Calculated properties

When S substituting for Se (next to 1 Bi and 5 Sb) in Bi2Sb4Se3Te6 (P1) (1 in 6) is calculated with rVV10, the calculated gap between filled and empty levels is 0.077 eV.
When cubic HfCo4Ag (F-43m) is calculated with HSE06, the density of states within about 0.4 eV of the Fermi level is 0.412 states/eV per atom, the spin polarisation near the Fermi level is -17.57 % and the largest spin moment on one atom is 1.926 μB.
We ran PET-OMat-S (machine-learned potential) on hexagonal Ta3W3Si2Ge (P-62m) and found that its formation energy is -0.26 eV/atom.
We ran HISS on Pd substituting for Ag in Ba4AgZn (P4/mmm) (25% Pd) and found that its density of states within about 0.4 eV of the Fermi level is 0.903 states/eV per atom.
We ran HSEsol on wurtzite InAs (P63mc) and found that its calculated widest gap near the Fermi level is 0.566 eV and its calculated gap between filled and empty levels is 0.566 eV. In the lab, InAs (wurtzite, P63mc) shows a band gap of 0.44 eV (nanostructure, 300 K, polarized photocurrent spectroscopy).
We ran r²SCAN+SOC on tetragonal TiW2 (I4/mmm) and found that its formation energy is -0.02 eV/atom.
When NbRu2Al (P4/mmm) is calculated with r²SCAN+rVV10, the density of states within about 0.2 eV of the Fermi level is 0.289 states/eV per atom and the mean Fermi velocity is 4.684 10⁵ m/s.
When silicon incorporated on the germanium sublattice (Si_Ge) (4-fold site) in tetragonal Sr2Pt4AlGe3 (P-4m2) (1 in every 12 substituted) is calculated with OFR2 (remark: doubtful: it includes the strain energy of another functional's geometry), the substitution energy is -0.27 eV.
We ran r²SCAN+D3(BJ)-ATM on Ti4SnTe8 (R-3m) and found that its calculated gap between filled and empty levels is 0.000 eV.
We ran r2SCAN on nitrogen incorporated on the boron sublattice (N_B) in α-molybdenum diboride (P6/mmm) (dopant: N, 2.78%) and found that its lattice constant a is 3.042 Å, its lattice constant c is 3.290 Å, its mean distance from the doped site to its 3 nearest neighbours is 1.563 Å and its change in volume per atom is 0.617 %.
We ran optB88-vdW on the (001) tetragonal Ag8Al surface (I4/mmm) (4.1 Å thick) (remark: doubtful: the k-mesh, or the interpolation on it, may be too coarse) and found that its density of states within about 0.2 eV of the Fermi level is 0.239 states/eV per atom.
When the (101) tetragonal Ti2Ru3Ga surface (P4/mmm) (11.5 Å thick) is calculated with r2SCAN, the density of states within about 0.2 eV of the Fermi level is 0.461 states/eV per atom.
We ran r2SCAN on a neutral B vacancy in MnCo3B2 (Fmm2) (36-atom cell) and found that its density of states within about 0.4 eV of the Fermi level is 0.628 states/eV per atom, its spin polarisation near the Fermi level is -24.59 %, its net spin moment of the cell is 39.93 μB and its largest spin moment on one atom is 3.081 μB.
When a neutral hafnium-site vacancy (V_Hf) in a sheet of Hf2TaSe6 (27-atom cell, chemical potentials of the pure elements) is calculated with r2SCAN, the formation energy is 5.34 eV.
We ran SevenNet-0 (machine-learned potential) on Ca2PdAu (Cmmm) and found that its elastic constant C44 is 21.58 GPa, its Poisson's ratio (Hill average) is 0.340, its longitudinal speed of sound in a polycrystal is 3.319 km/s, its transverse speed of sound in a polycrystal is 1.633 km/s and its elastic Debye temperature is 190.9 K.
We ran r²SCAN+D3(BJ)-ATM on indium incorporated on the germanium sublattice (In_Ge) in cubic V7Ge (Pm-3) (1 in every 4 substituted) and found that its density of states within about 0.4 eV of the Fermi level is 1.009 states/eV per atom.